Computed values

Q: What does PBE give for Al4CuNi (space group Cmmm)?
A: The volume is 16 Å³/atom.

Task: estimate the MACE-MPA-0 (machine-learned potential) result for cubic barium tin oxide (space group Pm-3m) (at 4 GPa).
Answer: volume 14 Å³/atom
Measurements on BaSnO3 (Pm-3m) at ambient pressure find a volume of 13.87 Å³/atom (diffraction).

Task: estimate the AM05 result for InLiSeTe (space group I212121) (+0.75% biaxial strain in the (001) plane).
Answer: volume 30 Å³/atom

Q: What does GFN1-xTB (tight binding) give for C5Ti8 (space group R-3m)?
A: The volume is 12 Å³/atom.

Task: estimate the SevenNet-l3i5 (machine-learned potential) result for GeRuSi3W (space group P4mm).
Answer: volume 14 Å³/atom

Q: What does PET-OMAD-S (machine-learned potential) give for O6Pb2SnTi (space group Amm2) (+0.5% biaxial strain in the (001) plane)?
A: The volume is 13 Å³/atom.

Task: estimate the PBE result for AlNRu (space group P4/nmm).
Answer: volume 14 Å³/atom

Task: estimate the PBE result for ordered Hf0.5Ti0.5Si (space group Pmc21) (+1% biaxial strain in the (001) plane).
Answer: volume 16 Å³/atom

Q: What does CHGNet 0.3.0+D3(BJ) (machine-learned potential) give for chalcopyrite copper gallium selenide?
A: The volume is 22 Å³/atom.
Experiment gives it a volume of 21.76 Å³/atom (293 K, diffraction).

Q: What does PET-MAD-S 1.6 (machine-learned potential) give for Au2In3Pd (space group R3m) (+0.5% biaxial strain in the (0001) plane)?
A: The volume is 22 Å³/atom.

Task: estimate the LDA result for rocksalt niobium(IV) carbide (+2.25% biaxial strain in the (001) plane).
Answer: volume 11 Å³/atom
In experiments on unstrained NbC (Fm-3m), the volume is 11.16 Å³/atom (diffraction).

Task: estimate the PBE result for ordered Sb2Se0.75Te0.25 (space group P3m1) (-3.6% biaxial strain in the (0001) plane).
Answer: volume 29 Å³/atom